{"formula": "BrCl3KNa2Tl", "sg": "Pm", "case": "-1.5% equibiaxial strain in (001)", "xc": "HSE06 hybrid DFT", "volume [Å^3/atom]": 28}
{"formula": "Cd2S3SeSn2", "sg": "R3m", "xc": "HSE06 hybrid DFT", "volume [Å^3/atom]": 23}
{"formula": "sodium yttrium oxide", "sg": "I4_1/amd", "expt.": "NaYO2 (C2/c): volume = 13.62 Å³/atom (diffraction)", "xc": "LAK", "volume [Å^3/atom]": 14}
{"formula": "ordered Hf0.5Ti0.5Zn", "sg": "Fm-3m", "xc": "DFT-LDA", "volume [Å^3/atom]": 16}
{"formula": "Cd2HgS3SeZn", "sg": "Pmm2", "xc": "r2SCAN meta-GGA", "volume [Å^3/atom]": 25}
{"formula": "Cd6Se2TeS3", "sg": "P1", "xc": "r2SCAN meta-GGA", "volume [Å^3/atom]": 28}
{"formula": "rock salt indium(III) arsenide", "expt.": "InAs (F-43m): volume = 27.79 Å³/atom (diffraction)", "xc": "HISS", "volume [Å^3/atom]": 23}
{"formula": "AsLa4PSb2", "sg": "P2/m", "case": "-0.5% [001] uniaxial strain", "xc": "r2SCAN meta-GGA", "volume [Å^3/atom]": 32}
{"formula": "lanthanum zinc titanate", "sg": "R-3", "expt.": "La2ZnTiO6 (P21/c): volume = 12.33 Å³/atom (diffraction)", "xc": "B1WC", "volume [Å^3/atom]": 12}
{"formula": "Al2Ti", "sg": "Pmmn", "expt.": "Al2Ti (Cmmm): volume = 16.09 Å³/atom (diffraction)", "xc": "optPBE-vdW", "volume [Å^3/atom]": 17}
{"formula": "RbCuC2", "sg": "P4/mmm", "expt.": "volume = 24.47 Å³/atom (diffraction)", "xc": "LDA+SOC", "volume [Å^3/atom]": 23}
{"formula": "Sc4As3N", "sg": "Pm-3m", "xc": "DFT (PBEsol)", "volume [Å^3/atom]": 18}
{"formula": "Ag2HgS4Sn", "sg": "I-42m", "xc": "DFT (PBEsol)", "volume [Å^3/atom]": 24}
{"formula": "CaFH3K2", "sg": "Immm", "xc": "PBEsol+D4", "volume [Å^3/atom]": 19}
{"formula": "HfS8Si2Ti", "sg": "I-4m2", "case": "-0.75% [100] uniaxial strain", "xc": "rev-vdW-DF2", "volume [Å^3/atom]": 20}
{"formula": "BrCs3O4S", "sg": "P-43m", "xc": "r2SCAN meta-GGA", "volume [Å^3/atom]": 31}
{"formula": "fluorite-type PtAl2", "sg": "Fm-3m", "expt.": "volume = 17.20 Å³/atom (diffraction)", "xc": "DFT (PBEsol)", "volume [Å^3/atom]": 17}
{"formula": "Se6SnW2", "sg": "C2/m", "xc": "DFT-LDA", "volume [Å^3/atom]": 22}
{"formula": "HgMg3S2Se2", "sg": "R3m", "xc": "SevenNet-0 (machine-learned potential)", "volume [Å^3/atom]": 26}
{"formula": "InIrRhTa", "sg": "I-4m2", "xc": "r2SCAN-L", "volume [Å^3/atom]": 16}
{"formula": "GeI4Si3Te4", "sg": "P1", "case": "-1.5% equibiaxial strain in (010)", "xc": "r2SCAN+D3(BJ)", "volume [Å^3/atom]": 35}
{"formula": "AgF6Fr2Ga", "sg": "Fm-3m", "case": "-0.75% equibiaxial strain in (111)", "xc": "HSE03", "volume [Å^3/atom]": 18}
{"formula": "AlAs3Ga3P", "sg": "R3m", "xc": "HSE06 hybrid DFT", "volume [Å^3/atom]": 22}
{"formula": "Sc3InN4", "sg": "C2/m", "xc": "TM", "volume [Å^3/atom]": 12}